{"formula": "TaNO", "sg": "#12", "case": "+1.6% biaxial strain in the (001) plane, other dimensions held", "xc": "DFT (r2SCAN)", "remark": "doubtful", "hole conductivity effective mass (directional harmonic mean) [m_0]": 1.324}
{"formula": "NbAlSr2O6", "sg": "#123", "case": "-3% biaxial strain in the (100) plane, other dimensions held", "xc": "DFT-LDA", "remark": "doubtful", "hole conductivity effective mass (directional harmonic mean) [m_0]": 1.186}
{"formula": "Al2InSb3", "sg": "#156", "case": "at 4.5 GPa", "xc": "DFT (PBEsol)", "hole conductivity effective mass (directional harmonic mean) [m_0]": 0.157}
{"formula": "MgZnGaAl3O8", "sg": "R3m", "case": "-0.8% biaxial strain in the (0001) plane", "xc": "DFT (PBEsol)", "remark": "doubtful", "hole conductivity effective mass (directional harmonic mean) [m_0]": 1.181}
{"formula": "HfAl2SrO6", "sg": "#123", "xc": "DFT (PBEsol)", "remark": "doubtful", "hole conductivity effective mass (directional harmonic mean) [m_0]": 1.700}
{"formula": "Hf2SnCaO6", "sg": "#38", "xc": "DFT (r2SCAN)", "hole conductivity effective mass (directional harmonic mean) [m_0]": 0.772}
{"formula": "Na2YAuCl6", "sg": "Fm-3m", "case": "at 6 GPa", "xc": "DFT (PBE)", "hole conductivity effective mass (directional harmonic mean) [m_0]": 0.643}
{"formula": "Mg2BVO6", "sg": "#146", "xc": "DFT (PBEsol)", "hole conductivity effective mass (directional harmonic mean) [m_0]": 2.524}
{"formula": "anatase-type SnO2", "xc": "DFT (PBEsol)", "remark": "doubtful", "hole conductivity effective mass (directional harmonic mean) [m_0]": 3.224}
{"formula": "ZrHf2SiSe8", "sg": "#8", "xc": "DFT (PBE)", "hole conductivity effective mass (directional harmonic mean) [m_0]": 1.474}
{"formula": "ScInO3", "sg": "#156", "case": "+2.4% biaxial strain in the (11-20) plane", "xc": "vdW-DF-cx", "remark": "doubtful", "hole conductivity effective mass (directional harmonic mean) [m_0]": 1.223}
{"formula": "Sc2GeHfO7", "sg": "#8", "xc": "DFT (PBEsol)", "remark": "doubtful", "hole conductivity effective mass (directional harmonic mean) [m_0]": 3.181}
{"formula": "TiZrCaBaO6", "sg": "#216", "xc": "DFT (PBEsol)", "remark": "doubtful", "hole conductivity effective mass (directional harmonic mean) [m_0]": 1.177}
{"formula": "AlGaSb2", "sg": "#160", "case": "-1.5% uniaxial strain along [11-20]", "xc": "DFT (PBE)", "remark": "doubtful", "hole conductivity effective mass (directional harmonic mean) [m_0]": 0.089}
{"formula": "CsSnI2Br perovskite", "sg": "P4/mmm", "xc": "DFT (PBEsol)", "remark": "doubtful: the gap is so narrow that the bands may be inverted", "hole conductivity effective mass (directional harmonic mean) [m_0]": 0.029}
{"formula": "BaSr2Ti2SnO9", "sg": "P3m1", "case": "+1% biaxial strain in the (11-20) plane", "xc": "DFT (PBE)", "remark": "doubtful", "hole conductivity effective mass (directional harmonic mean) [m_0]": 1.222}
{"formula": "Al2TeSe", "sg": "#160", "xc": "PBE+D3(BJ)", "hole conductivity effective mass (directional harmonic mean) [m_0]": 0.331, "arithmetic mean of the Voigt and Reuss shear moduli [GPa]": 16.93, "Young's modulus (Voigt–Reuss–Hill average) [GPa]": 42.29, "elastic tensor component C11 [GPa]": 80.78, "elastic tensor component C12 [GPa]": 20.93}
{"formula": "Cd3MgS2Se2", "sg": "#156", "xc": "DFT-LDA", "hole conductivity effective mass (directional harmonic mean) [m_0]": 0.292}
{"formula": "Ti2La3N3O4", "sg": "#119", "xc": "DFT (PBE)", "hole conductivity effective mass (directional harmonic mean) [m_0]": 0.580}
{"formula": "TaVMoO8", "sg": "Cm", "case": "+2% uniaxial strain along [001], other dimensions held", "xc": "DFT (r2SCAN)", "hole conductivity effective mass (directional harmonic mean) [m_0]": 2.459, "strain-induced change in total energy [meV per atom]": 2.329, "uniaxial normal stress (compression negative) [GPa]": 2.611}
{"formula": "2H-WSe2", "xc": "r²SCAN+rVV10", "hole conductivity effective mass (directional harmonic mean) [m_0]": 0.847, "measured": "WSe2 (1H monolayer, P63/mmc): hole mass 0.4 m_e (monolayer, doped, scanning SET compressibility)"}
{"formula": "TiBaSi3O9", "sg": "#188", "xc": "DFT (PBE)", "hole conductivity effective mass (directional harmonic mean) [m_0]": 2.232}
{"formula": "theta-Al2O3", "case": "-1% biaxial strain in the (001) plane", "xc": "revPBE+D3(BJ)", "hole conductivity effective mass (directional harmonic mean) [m_0]": 3.782, "strain-induced change in total energy [meV per atom]": 2.184, "mean in-plane stress (negative in compression) [GPa]": -3.781}
{"formula": "SiGe", "sg": "#164", "case": "-3% uniaxial strain along [0001]", "xc": "DFT-LDA", "remark": "doubtful: the gap is so narrow that the bands may be inverted", "hole conductivity effective mass (directional harmonic mean) [m_0]": 0.204}